In the lab, Al2O3 (hR10, R-3c) shows a band gap of 8.7 eV (ceramic, >99% purity). We ran MS2 on Al2O3 (space group R-3) and found that its theoretical E_g (direct) is 6.127 eV.
We ran HSE06@PBE on the LuAgSe₂(001) surface (space group P2₁2₁2₁, orthorhombic) (t_film = 20.1 Å) and found that its theoretical E_g (direct) is 2.235 eV.
We ran DFT-PBE on the InGa₂Al₃Sb₆(100) surface (space group C2, monoclinic) (t_film = 6.7 Å) and found that its theoretical E_g (direct) is 0.392 eV.
When the KScO₂(112̄0) surface (space group R3̄m, rhombohedral) (t_film = 9.6 Å) is calculated with DFT-HSE06, the theoretical E_g (direct) is 3.688 eV.
We ran DFT (LDA) on a sheet of BiSbS3 (space group Cm) (1 layer) and found that its theoretical E_g (direct) is 0.967 eV.
We ran DFT-HSE06 on the Cd₃S₂Se(112̄0) surface (space group P3m1, trigonal) (t_film = 6.4 Å) and found that its theoretical E_g (direct) is 2.593 eV.
Experiment gives bulk AlSb (phase not stated) a smallest direct gap of 2.2 eV (77 K). When the wurtzite aluminum antimonide(112̄0) surface (t_film = 6.5 Å) is calculated with RPBE, the theoretical E_g (direct) is 0.879 eV.
We ran DFT-HSE06 on a free-standing 2D crystal of Ga₃P₃H₂ (space group R3m, rhombohedral) (1-layer) and found that its theoretical E_g (direct) is 2.212 eV.
When a free-standing 2D crystal of matlockite-type calcium hydride bromide (N = 3 layers) is calculated with HSE06@PBE, the theoretical E_g (direct) is 5.484 eV.
When Hg₂GeO₄ (space group Fddd, orthorhombic) is calculated with HSE06@PBE, the theoretical E_g (direct) is 2.073 eV.
We ran HSE06@PBE on a free-standing 2D crystal of SnGeS₂Se₂ (space group C2/m, monoclinic) (1-layer) and found that its theoretical E_g (direct) is 1.059 eV.
When the YIn₂N₃(010) surface (space group Immm, orthorhombic) (t_film = 9.6 Å) is calculated with PBE0@PBE, the theoretical E_g (direct) is 1.964 eV.
When the Ge₅Si(010) surface (space group Imm2, orthorhombic) (hydrogen-terminated film, 12.1 Å thick) is calculated with DFT (LDA), the theoretical E_g (direct) is 0.856 eV.
We ran DFT-PBE on the (001) surface of TaMoO4 (space group P21/c) (9.9 Å film) (remark: doubtful: the gap is so narrow that the bands may be crossed or inverted) and found that its theoretical E_g (direct) is 0.257 eV.
When the (100) surface of MgPbO2 (space group P4/nmm) (8.0 Å film) is calculated with DFT-PBEsol, the theoretical E_g (direct) is 1.769 eV.
When the SrAlSnH(112̄0) surface (space group P3m1, trigonal) (t_film = 6.7 Å) is calculated with DFT-HSE06, the theoretical E_g (direct) is 0.867 eV.
We ran DFT-PBEsol on the (10-10) surface of PbSi5C6 (space group P31m) (4.8 Å film) (remark: doubtful: the gap is so narrow that the bands may be crossed or inverted) and found that its theoretical E_g (direct) is 0.463 eV.
As measured, bulk SiC (3C, F-43m) has a smallest direct gap of 6.0 eV (298 K). When the 4H-silicon carbide(101̄0) surface (space group P6₃mc, hexagonal) (hydrogen-terminated film, 10.7 Å thick) is calculated with HSE06@PBE, the theoretical E_g (direct) is 3.572 eV.
When In0.5Ga0.5N (alloy, wurtzite, P63mc) is measured, the band gap is 1.75 eV (film, 295 K, optical absorption). We ran HSE06@PBE on the InGaN₂(112̄0) surface (space group P3m1, trigonal) (t_film = 5.0 Å) and found that its theoretical E_g (direct) is 1.592 eV.
We ran DFT (LDA) on a (001)-oriented surface of AgTcO₄ (silver pertechnetate) (space group I4₁/a, tetragonal) (t_film = 11.1 Å) and found that its theoretical E_g (direct) is 1.175 eV.
Experimentally, bulk HgTe (F-43m) has a band gap of 0 eV (a semimetal, at an unstated temperature). We ran HSE06@PBE on the cinnabar mercury telluride(101̄0) surface (t_film = 5.5 Å) and found that its theoretical E_g (direct) is 1.042 eV.
When a sheet of SnSb2Te4 (space group R-3m) (1 layer) is calculated with DFT-HSE06, the theoretical E_g (direct) is 0.967 eV.
When GaAsP2Se6 (space group R3) is calculated with optB88-vdW, the theoretical E_g (direct) is 0.906 eV.
Measurements on CdSe (F-43m) find a band gap of 1.7 eV (sphalerite, 300 K, direct). When zinc-blende CdSe (space group F-43m) is calculated with HSE06@PBE, the theoretical E_g (direct) is 1.394 eV.
When a sheet of InI (space group Cmcm) (2 layers) is calculated with PBE0@PBE, the theoretical E_g (direct) is 2.894 eV.
We ran DFT (LDA) on a free-standing 2D crystal of HfZr₃Se₈ (space group P3̄m1, trigonal) (N = 3 layers) and found that its theoretical E_g (direct) is 0.176 eV.
We ran DFT-HSE06 on the MgCdZn₂S₄(010) surface (space group Cm, monoclinic) (t_film = 9.8 Å) and found that its theoretical E_g (direct) is 3.555 eV.
As measured, bulk Nb2O5 (orthorhombic, Pbam) has a band gap of 3.5 eV. We ran DFT-PBEsol on a (010)-oriented surface of Nb₂O₅ (niobium(V) oxide) (space group Pmmn, orthorhombic) (t_film = 6.5 Å) and found that its theoretical E_g (direct) is 2.635 eV.
When the Pt₂S₂SeTe(010) surface (space group Cm, monoclinic) (t_film = 3.8 Å) is calculated with DFT (LDA), the theoretical E_g (direct) is 0.522 eV.
We ran DFT-PBE on layered LCO (space group R3̄m, rhombohedral) and found that its theoretical E_g (direct) is 1.161 eV.
When the (110) surface of rock-salt CsF (space group Fm-3m) (12.8 Å film) is calculated with DFT-HSE06, the theoretical E_g (direct) is 5.695 eV.
We ran HSE06@PBE on the (110) surface of CsKS (space group F-43m) (10.9 Å film) and found that its theoretical E_g (direct) is 2.718 eV.